MoS2, sheet, -0.8% biaxial strain in its plane by DFT (PBE) -> computed band gap 1.91 eV
indium gallium aluminum antimonide InGaAl₂Sb₄ (No. 1), P1 ordered phase, 58% dissimilar pairs by DFT (PBEsol) -> computed band gap 0.40 eV
cesium rubidium magnesium chloride CsRbMg₂Cl₆ (No. 187) by DFT (r2SCAN) -> computed band gap 5.78 eV
AlB₃N₄ (No. 187), at 1.5 GPa by PBE0 -> computed band gap 4.15 eV
indium gallium scandium nitride In₄GaScN₆ (No. 8), in the unit cell of In₄GaAlN₆ by mBJ+SOC -> computed band gap 2.16 eV
B1 BaSe by DFT (PBE) -> computed band gap 1.97 eV; vs expt.: band gap = 3.42 eV (NaCl structure, 2 K, indirect, X-Gamma)
lead oxide PbO (No. 31) by HSE06@PBE -> computed band gap 2.60 eV; vs expt.: PbO (α-PbO litharge, tetragonal, P4/nmm): band gap = 1.92 eV
gallium aluminum oxide GaAl₃O₆ (No. 146) by HSE06@PBE -> computed band gap 7.06 eV; vs expt.: GaAl3O6 (alloy, R-3c): band gap = 7.88 eV (film, XPS energy-loss onset)
Zn4SSe3 (Cc) by DFT (PBEsol) (remark: doubtful: it relaxed to a cell whose proportions differ from the given one's by over 8%) -> computed band gap 1.37 eV
lanthanum yttrium oxide LaYO₃ (No. 156), ε_[11-20] = +2%, uniaxial by GW (G₀W₀@PBE) -> computed band gap 5.49 eV
strontium zirconium titanium oxide Sr₂ZrTiO₆ (No. 123) by DFT (PBE) -> computed band gap 1.79 eV
Nb-Mo compound NbMo (No. 65), -1% (001) biaxial strain by DFT (LDA) -> computed band gap 0.00 eV
lead tin selenide Pb₃SnSe₄ (No. 123) by WC+SOC -> computed band gap 0.00 eV
GeSi₆Sn (No. 111) by DFT (PBE) (remark: doubtful: the gap is so narrow that the bands may be crossed or inverted) -> computed band gap 0.14 eV
3R-S₂W (No. 160), ε_[0001] = +1%, uniaxial by GFN1-xTB (tight binding) -> computed band gap 1.89 eV; vs expt.: unstrained S2W (3R, R3m): optical gap = 2.07 eV
Li4AgCuBi2 (R3m) by PBEsol+D3(BJ) -> computed band gap 0.00 eV